First-principles data

Th5Sn2As4N4 (R-3m) | r2SCAN+rVV10 | magnetization M: 0.00 Bohr magnetons per atom
TlMg5RhSn11O30(130) surface (Cm) | DFT-r2SCAN | γ_surf: 0.89 J/m^2
GdTaO4 (gadolinium orthotantalate) (P2/c) | r2SCAN+rVV10 | largest atomic magnetic moment: 6.87 μB | magnetisation μ_0M: 0.00 T | magnetic energy difference ΔE = E_other − E_FM (lowest-energy other order): -1 meV per magnetic atom [experiment: GdTaO4 (C2/c): saturation moment per atom = 1.147 μB (powder, saturating magnetisation at 2 K and 9 T)]
YScMg14 (Cm) | DFT-r2SCAN | shear modulus G: 21 GPa | elastic modulus (E): 54 GPa
Ti2TaB6(10-11) surface (P6/mmm) | DFT-r2SCAN | work function Φ: 3.98 eV
InBr (indium monobromide) (Cmcm) | DFT-HSE06 | theoretical bandgap energy: 1.40 eV [experiment: band gap = 2.13 eV (single crystal, 2 K, wavelength-modulated absorption)]
RbY2Te3(0001) surface (P63/mmc) | r2SCAN+rVV10 | γ_surf: 0.48 J/m^2
Pb2SbF7 (Cmc21) | DFT-HSE06 | theoretical minimum vertical gap between the valence and conduction bands: 5.74 eV
Sr3PbGa8S16 (Fddd), (211) surface | DFT-r2SCAN | γ_surf: 0.46 J/m^2
LiZnGaAs2 (P-4m2) | r2SCAN+rVV10 | theoretical minimum vertical gap between the valence and conduction bands: 0.68 eV
MgZn2O3 (Immm) | DFT-r2SCAN | enthalpy of formation: -2.02 eV per atom
ordered BaGe1.5Si0.5 (P-3m1) | r2SCAN+rVV10 | density: 5.35 g/cc | E_hull (compound itself excluded from the hull): 21 meV/atom | cohesive energy: 4.15 eV per atom | density of states at the Fermi energy: 0.14 per eV per atom
Heusler Ru2TaGa (Fm-3m) | DFT-HSE06 | theoretical bandgap energy: 0.31 eV
PbSe (lead monoselenide) (Cmcm) | HSE06+D3 | theoretical minimum vertical gap between the valence and conduction bands: 1.24 eV | theoretical band gap with SOC: 0.75 eV | density: 8.81 g/cc | E_hull (compound itself excluded from the hull): 31 meV/atom [experiment: PbSe (Fm-3m): density = 8.1 g/cm³ (300 K); PbSe (phase not stated): band gap = 0.26 eV (300 K, thermal band gap); PbSe (rocksalt, Fm-3m): smallest direct gap = 0.29 eV (300 K, direct)]
CdAl2SiP4 (Pc) | DFT-r2SCAN | magnetization M: 0.00 Bohr magnetons per atom
Lu2(CN2)3 (C2/m) | DFT-r2SCAN | density: 4.80 g/cc | E_hull (compound itself excluded from the hull): 55 meV/atom | cohesive energy: 6.32 eV per atom
anatase TiO2 (I41/amd) | DFT-r2SCAN | B_0: 199 GPa [experiment: bulk modulus = 183 GPa (anatase)]
Fe3Co4Al (P4/mmm) | DFT-r2SCAN | B_0: 203 GPa
LiSr4B3N6 (Im-3m) | DFT-r2SCAN | density: 3.81 g/cc | E_hull (compound itself excluded from the hull): -39 meV/atom | cohesive energy: 5.28 eV per atom [experiment: density = 3.797 g/cm³ (cubic, X-ray density)]
NiAs-type PtSn (P63/mmc), no spin | DFT-r2SCAN | enthalpy of formation: -0.61 eV per atom [experiment: PtSn (NiAs type, P63/mmc): formation enthalpy = -117 kJ/mol (298 K)]
Sr12PbBi5PtSc5O36 (P1) | r2SCANh | volume: 13.6 Å3/atom
La2ScPdGa (Cmmm) | DFT-r2SCAN | enthalpy of formation: -0.58 eV per atom
LaZr2N3 (Immm) | DFT-r2SCAN | magnetization M: 0.00 Bohr magnetons per atom
CaThC3 (Cmcm) | DFT-r2SCAN | shear modulus G: 49 GPa | elastic modulus (E): 124 GPa